formula & space group & theory & mean atomic volume [A^3/atom] & expt. \\
\hline
Tl2CeP2S7 & P21/c, no. 14 & DFT-r2SCAN & 26.4 & volume = 25.06 Å³/atom (175 K, diffraction) \\